Calculated properties

When WCrN2 in Pmm2 is calculated with DFT (PBEsol), the unit-cell edge length a is 2.740 Å, the lattice constant b is 2.774 Å and the length of lattice vector c is 4.767 Å.
We ran PBE0 on the point defect P_S (site 3 of 7) in ordered MgS0.875Se0.125 in P3m1 (P doping level: 4.76%) and found that its computed largest energy gap near the Fermi level is 3.058 eV, its computed gap between the highest occupied and lowest unoccupied levels is 0.000 eV, its total magnetization of the cell is 1 μB and its largest atomic spin magnetic moment is 0.320 μB.
When NaLiTa2O6 in R3 is calculated with r2SCAN+D3(BJ), the direction-averaged optical dielectric constant is 3.711, the direction-averaged n(0) is 1.926 and the birefringence (ne − no) is -0.321.
When a 2D sheet of ordered W0.5Mo0.5S1.5Te0.5 in Pm (2-layer stack) is calculated with r2SCAN+D3(BJ), the cleavage energy Ecl is 0.50 J/m2.
We ran DFT (PBEsol) on the point defect Zn_Al in 2H-AlN (1-in-24 replacement) and found that its computed largest energy gap near the Fermi level is 3.744 eV and its computed gap between the highest occupied and lowest unoccupied levels is 0.000 eV. As measured, undoped AlN (2H, P63mc) has a band gap of 6.2 eV (300 K).
We ran MACE-MPA-0 (machine-learned potential) on the point defect Sb_Mg in MgGaInO4 in R3m (1-in-4 replacement) and found that its substitution energy is 4.95 eV.
When a (010)-cut slab of NiFeB2 (roughly 9 angstroms thick, using the ordered phase's crystallographic axes) is calculated with DFT (PBE), the work function Φ is 5.21 eV.
We ran DFT (PBE) on the (100) FeB-type HfSi surface (10.2 Å slab) (remark: doubtful: it includes the strain energy of another functional's geometry) and found that its γ_surf is 2.46 J/m2.
When Ga3AsSb2 in Cmc21 is calculated with DFT (PBEsol), the heat of formation is -0.16 eV/atom.
When a 2D sheet of ordered In0.5Ga0.5Se in Cm (thickness 1 layer) is calculated with DFT-LDA, the harmonic average of the effective mass of holes over crystal directions is 3.625 mₑ.
We ran DFT (PBEsol) on InSc5N6 in C2/m and found that its harmonic average of the effective mass of holes over crystal directions is 0.488 mₑ.
When Ga substituting for Au (site 1 of 3) in AuCuSn2 in R3 (1 in 6) is calculated with r2SCAN+rVV10, the DOS within ~0.4 eV of EF is 0.337 states/eV per atom.
When the (010) In3AsSb2 surface in Imm2 (6.8 Å slab) is calculated with revTPSS (remark: doubtful: it includes the strain energy of another functional's geometry), the γ_surf is 0.42 J/m2.
We ran DFT (PBEsol) on the (100) SnNi3 surface in Pmmn (4.2 Å slab) and found that its γ_surf is 1.62 J/m2.
We ran DFT (PBEsol) on a neutral Mo interstitial in WMoS4 in P-6m2 (24-atom cell) and found that its computed gap between the highest occupied and lowest unoccupied levels is 0.000 eV.
We ran vdW-DF-cx on the point defect As_S (site 3 of 3) in ordered Zr0.5Ti0.5S1.5Se0.5 in P3m1 (1-in-12 replacement) (remark: doubtful) and found that its total magnetization of the cell is 0.276 μB and its largest atomic spin magnetic moment is 0.048 μB.
When the (110) surface of ZrVMnOs in F-43m (6.6 Å film) is calculated with DFT (PBE) (remark: doubtful), the work function Φ is 4.36 eV.
When the point defect Mn_Si in ordered Ge0.75Si0.25 in P-1 (1-in-8 replacement) is calculated with hybrid DFT (HSE06), the computed gap between the highest occupied and lowest unoccupied levels is 0.000 eV, the total magnetization of the cell is 3 μB and the largest atomic spin magnetic moment is 3.954 μB.
We ran PET-OMAD-S (machine-learned potential) on SnPb3 in P3m1 and found that its VRH shear modulus G is 10.55 GPa, its Hill Young's modulus EH is 28.45 GPa, its elastic stiffness coefficient c11 is 45.46 GPa, its elastic stiffness coefficient c12 is 25.47 GPa, its elastic stiffness coefficient c13 is 21.13 GPa and its elastic stiffness coefficient c33 is 55.23 GPa.
We ran DFT (PBEsol) on the (001) FeSi-type AlPt surface (9.8 Å slab) and found that its γ_surf is 1.65 J/m2.
We ran DFT (PBEsol) on the neutral point defect Sn_Ni in Sn2NiPdZr2 in R3m (pure-element reservoirs, 24-atom supercell) and found that its defect formation enthalpy ΔHf is 4.15 eV.
When a (100)-cut slab of MnP (~8 Å thick, outermost P replaced by As) is calculated with DFT (PBE), the DOS within ~0.2 eV of EF is 0.703 states/eV per atom, the spin polarisation near the Fermi level is -13.28 % and the largest atomic spin magnetic moment is 2.709 μB.
We ran HSE06@PBE on AlGa3N4 in P-43m and found that its computed energy band gap is 3.40 eV. Experimentally, AlGa3N4 (alloy, P63mc) has a band gap of 3.95 eV (film, 106 nm, 300 K, spectroscopic ellipsometry).
When the neutral point defect Re_Si (6-fold site) in ReTiSi in P-62m (pure-element reservoirs, 27-atom supercell) is calculated with AM05 (remark: doubtful: it includes the strain energy of another functional's geometry), the defect formation enthalpy ΔHf is 3.80 eV.
We ran PBE+D3(BJ) on the point defect Nb_W (site 4 of 4) in ordered WS1.25Se0.75 in P3m1 (1-in-12 replacement) (remark: doubtful) and found that its total magnetization of the cell is 0.202 μB and its largest atomic spin magnetic moment is 0.037 μB.
When the (110) Heusler GaPd2Li surface in Fm-3m (8.4 Å slab) is calculated with DFT (PBEsol), the γ_surf is 1.27 J/m2.
When HgCd4MgSe4S2 in Cm is calculated with DFT (r2SCAN), the heat of formation is -0.79 eV/atom.
When a sheet of Zr2Se3S3 in Pm (2 layers) is calculated with PBE0@PBE, the computed minimum direct band gap is 1.932 eV.
When the (001) orthorhombic PtSi surface (12.0 Å slab) is calculated with PET-OMat-S (machine-learned potential), the γ_surf is 1.38 J/m2.
We ran DFT (PBEsol) on the point defect Al_Ge in MnTl2GeTe4 in I-42m (1-in-4 replacement) (remark: doubtful) and found that its total magnetization of the cell is 0.038 μB and its largest atomic spin magnetic moment is 3.917 μB.
When Cu2NCl in C2 is calculated with revPBE (remark: doubtful), the DOS within ~0.2 eV of EF is 0.186 states/eV per atom.
We ran HSE03 on the (001) ordered Ge0.5Si0.5O2 surface in P2/c (4.7 Å slab) and found that its computed minimum direct band gap is 5.173 eV.